Simulation summary

Formula, Method, Theoretical smallest direct gap [eV], experiment
high-pressure δ-V₂O₅, DD-PBE0, 2.530, "V2O5 (Pmmn): smallest direct gap = 2.3 eV (powder, diffuse reflectance)"